Calculations on Au2TiAl in Fm-3m with DFT-r2SCAN yield a V/N of 16.5 A^3/atom.
With derived from AMSET without the carriers' screening of phonons (r2SCAN's bands fitted to HSE06's, with spin-orbit coupling), and from the phonons' Boltzmann equation (r2SCAN), we obtain for wurtzite GaN in P63mc an n-type zT_max at 600 K with κ_lat extrapolated from 300 K of 0.0022.
With DFT-r2SCAN, we obtain for CdBeS₂ in I4̄2d a ΔH_f of -0.98 eV atom⁻¹.
Calculations on V(PO4)F in C2/c with DFT-HSE06 (remark: without scattering by spins) yield an aa component of the lattice thermal conductivity tensor at 300 K (phonon Boltzmann equation, DFT-HSE06) of 12.53 W/(m K), a lattice contribution to the thermal conductivity along b at 300 K (Boltzmann transport, HSE06 hybrid functional) of 5.25 W/(m K), a κ_L along c at 300 K (HSE06, phonon BTE) of 10.84 W/(m K), an average isotopically pure lattice thermal conductivity at 300 K (BTE, HSE06) of 9.16 W/(m K) and a lattice contribution to the thermal conductivity at 300 K, maximum over all directions (Boltzmann transport, HSE06) of 12.68 W/(m K).
Calculations on CsAuP in Cmce with r2SCAN+rVV10 yield a V/N of 30.1 A^3/atom.
With DFT-r2SCAN, we obtain for BaMnS2 in Pnma a B_0 of 48 GPa.
With DFT-r2SCAN, we obtain for DyAgO₂ in R3̄m a G-modulus of 31 GPa and a Young's modulus E of 85 GPa.
With r2SCAN+rVV10, we obtain for Hg₂ZnS₃ in Cmc2₁ a mass density of 6.70 g/cm^3, a formation energy ΔE_cp relative to the most competing phases of 32 meV/atom and an E_coh per atom of 2.52 eV atom⁻¹.
Calculations on Sc₄Ge₃(411) in I4̄3d with DFT-r2SCAN yield an E_surf of 1.55 J m-2.
With DFT-r2SCAN, we obtain for GdScGe in I4/mmm a largest atomic magnetic moment of 7.32 Bohr magnetons, a μ_0M_s of 1.32 T, a magnitude of the spin polarisation P at the Fermi energy of 62 % and an energy advantage of parallel spin alignment over the best alternative arrangement of 60 meV per magnetic atom. In the lab, it shows a net moment of 2.37 μB/atom (from the magnetisation at 70 kOe).
Calculations on chalcopyrite TlCuSe₂ with r2SCAN+rVV10 yield a B_0 of 58 GPa.
With derived from AMSET without the carriers' screening of phonons (r2SCAN's bands fitted to HSE06's, with spin-orbit coupling), and from the phonons' Boltzmann equation (r2SCAN), we obtain for AgHg₂AlS₄ in I4̄ an n-type zT_max at 600 K with κ_lat extrapolated from 300 K of 0.455.
With an independent-particle absorption spectrum (r2SCAN+rVV10, shifted to HSE06's gap), we obtain for γ-CuI in F-43m (gap: HSE06, wavelength: 589, thickness: 500) a calculated absorption onset offset E_onset − E_g of 0.03 eV, a refractive index at 589 nm of 2.42 and a birefringence at 589 nm of 0.000. In experiments on it, the refractive index is 2.346 (at 589.3 nm).
With HSE06 with spin-orbit coupling where it matters, we obtain for K₂SnAs₂S₆ in P3̄ an electron effective mass of 0.47 m₀.
With DFT-r2SCAN, we obtain for MnP-type IrSi in Pnma a mass density of 12.95 g/cm^3, a formation energy ΔE_cp relative to the most competing phases of -28 meV/atom, an E_coh per atom of 6.61 eV atom⁻¹ and a DOS at the Fermi level of 0.35 per eV per atom. Measurements on it find a density of 13.067 g/cm³ (MnP type, X-ray density).
Calculations on the (103) surface of PrZn2Ga2 in I4/mmm with DFT-r2SCAN yield a workfunction of 4.00 eV.
Calculations on chalcopyrite-type LiPN₂ with r2SCANh yield a total magnetic moment per atom of 0.00 μB per atom.
With strained cells' stresses (r2SCAN+rVV10), we obtain for CuGaTeS in Cc (temperature: 600, bands: hse06, carriers: electrons, doping: 19) a P-wave modulus (AMSET input) of 115 GPa.
With DFT-r2SCAN, we obtain for La2ZnSb4 in P-4m2 a V/N of 28.9 A^3/atom.
With r2SCAN+rVV10, we obtain for Hf₂Pt₃ in I4/mmm a total magnetic moment per atom of 0.00 μB per atom.
With DFT-r2SCAN, we obtain for SrMg₂P₂ in P3̄m1 a largest principal value of the r2SCAN BTE lattice thermal conductivity tensor at 300 K of 8.01 W/(m K).
With DFT-r2SCAN, we obtain for BaCa₂RhO₅ in Immm a mass density of 5.37 g/cm^3, a formation energy ΔE_cp relative to the most competing phases of 17 meV/atom and an E_coh per atom of 5.32 eV atom⁻¹.
With r2SCAN+rVV10, we obtain for the (111) surface of Dy3TlS in Pnma a workfunction of 3.02 eV.
With DFT-HSE06, we obtain for BeGaAlTe₄ in I4̄ a calculated VBM–CBM gap of 1.77 eV.
Calculations on MgCuAs in F4̄3m with DFT-r2SCAN yield a B_0 of 87 GPa.
Calculations on Hf₈C₃N₄ in C2/m with DFT-r2SCAN yield a ΔH_f of -1.50 eV atom⁻¹.
With DFT-r2SCAN, we obtain for anti-K2NiF4-type Ba₄As₂O a G-modulus of 24 GPa and a Young's modulus E of 60 GPa.
Calculations on Sr₉Cu₂Zn₄O₁₄(001) in C2/m with DFT-r2SCAN yield an E_surf of 0.92 J m-2.
Calculations on Tb₂Ni₂In in Cmmm with isotropic Eliashberg theory in r2SCAN yield a r2SCAN-based isotropic Migdal–Eliashberg critical temperature corrected for spin-orbit interaction where applicable of 0.0 K.
With r2SCAN+rVV10, we obtain for Sr5Bi3 in P63/mcm a B_0 of 31 GPa.
Calculations on Ga₄GeSb₂Se in I4̄2m with Boltzmann equation in r2SCAN yield a coherence fraction κ_C/(κ_P + κ_C) at 300 K from r2SCAN BTE calculations of 1.26 %, an anisotropy factor κ_lat(max)/κ_lat(min) at T = 300 K from the BTE with the r2SCAN meta-GGA of 1.10, a lattice contribution to the thermal conductivity along the least conducting axis at 300 K, calculated by solving the BTE with the r²SCAN functional of 8.21 W/(m K), a ⟨Γ/ω⟩ (phonon BTE, r2SCAN, 300 K) of 0.90 % and an average κ_L at 300 K (BTE, r2SCAN) of 8.76 W/(m K).
With DFT-HSE06, we obtain for Ba₂MnTe₃ in Pnma a calculated VBM–CBM gap of 2.06 eV.